DFT-PBEsol run on TaCoSi (space group F-43m) finished: mean atomic volume = 14.4 A^3/atom
DFT-PBEsol run on Eu3HgSTe3 (space group R3m), +1% biaxial strain in the (11-20) plane finished: mean atomic volume = 29.6 A^3/atom
DFT (LDA) run on As2Cr (space group P-6m2, #187) finished: mean atomic volume = 16.3 A^3/atom
DFT-r2SCAN run on In7Pd3 (space group Im-3m, #229), under uniaxial strain of +2.4% in the [001] direction finished: mean atomic volume = 21.8 A^3/atom
PET-MAD-S 1.6 (machine-learned potential) run on K2LiRhF6 (space group Fm-3m) finished: mean atomic volume = 12.9 A^3/atom
DFT-PBEsol run on Fe2IrPt3Rh3 (space group Cm, #8), (010) biaxial strain, ε = +0.5% (remark: not the ground state) finished: mean atomic volume = 13.8 A^3/atom
PET-MAD-S 1.6 (machine-learned potential) run on C40 CrSi2, under uniaxial strain of -2% in the [11-20] direction finished: mean atomic volume = 11.5 A^3/atom; vs experiment: unstrained CrSi2 (P6422): volume 12.02 Å³/atom (diffraction)
rev-vdW-DF2 run on HfSe2Te2Zr (space group P-3m1, #164) finished: mean atomic volume = 27.6 A^3/atom
AM05 run on Mg2S4Si (space group P-3m1, #164) finished: mean atomic volume = 19.9 A^3/atom
MACE-MPA-0 (machine-learned potential) run on PuCu2Si2 (space group I4/mmm) finished: mean atomic volume = 16.1 A^3/atom
PET-OMat-S (machine-learned potential) run on FeSi2Ti (space group Fm-3m, #225) finished: mean atomic volume = 12.8 A^3/atom; vs experiment: FeSi2Ti (Pbam): volume 13.05 Å³/atom (diffraction)
r²SCAN+D3(BJ) run on SiS2-type BeBr2 finished: mean atomic volume = 26.4 A^3/atom; vs experiment: volume 26.77 Å³/atom (diffraction)
DFT-PBEsol run on Mg2PdSr (space group Cmcm, #63) finished: mean atomic volume = 24.6 A^3/atom
MACE-MPA-0 (machine-learned potential) run on Al3CN5Ti3 (space group P3m1, #156) finished: mean atomic volume = 9.3 A^3/atom
vdW-DF2 run on La3Cu3Sb4 (space group I-43d) finished: mean atomic volume = 26.9 A^3/atom
DFT-r2SCAN run on KLiSeO4 (space group I-4m2) finished: mean atomic volume = 23.4 A^3/atom
DFT-HSE06 run on GdNaSe2 (space group R-3m, #166) finished: mean atomic volume = 26.2 A^3/atom
PET-OMat-S (machine-learned potential) run on InNi4U (space group F-43m, #216) finished: mean atomic volume = 14.4 A^3/atom
DFT-r2SCAN run on Zn2Sb2O7 (space group C2/m), +2.4% uniaxial strain along [001] finished: mean atomic volume = 14.4 A^3/atom
PET-OMat-S (machine-learned potential) run on AcLaSeTe3Tl2 (space group C2/m, #12), (001) biaxial strain, ε = -1% finished: mean atomic volume = 38.2 A^3/atom
SOGGA run on Ag2CdS2SeSnTe (space group Cm, #8), under uniaxial strain of +1.2% in the [010] direction finished: mean atomic volume = 26.4 A^3/atom
SevenNet-l3i5 (machine-learned potential) run on Ge4Ni (space group P3121, #152) finished: mean atomic volume = 17.0 A^3/atom
MS0 run on Ru2Te (space group P63/mmc) finished: mean atomic volume = 17.3 A^3/atom
r²SCAN+D3(BJ) run on Zr2Ta2Se7Te (space group Pm) finished: mean atomic volume = 24.4 A^3/atom
DFT-PBEsol run on C3Hf2Ti2 (space group C2/m, #12) finished: mean atomic volume = 12.8 A^3/atom
DFT (LDA) run on MoN3TiV (space group P3m1, #156) finished: mean atomic volume = 9.0 A^3/atom
DFT-r2SCAN run on Ag2Al4Cu (space group R3m, #160), (0001) biaxial strain, ε = -3% finished: mean atomic volume = 15.0 A^3/atom
OFR2 run on zinc-blende InSb (space group F-43m) finished: mean atomic volume = 34.4 A^3/atom; vs experiment: volume 33.85 Å³/atom (diffraction)
TM run on cubic perovskite BaO3Zr, (110) biaxial strain, ε = -2% finished: mean atomic volume = 14.5 A^3/atom; vs experiment: unstrained BaO3Zr (Pm-3m): volume 14.73 Å³/atom (diffraction)
BEEF-vdW run on BrCa3Cl2P (space group P4/mmm, #123) finished: mean atomic volume = 28.1 A^3/atom
DFT-r2SCAN run on La3O9Sc2Y (space group P3m1, #156) finished: mean atomic volume = 14.2 A^3/atom
DFT-r2SCAN run on Hf3Pt (space group Cmcm, #63) finished: mean atomic volume = 20.6 A^3/atom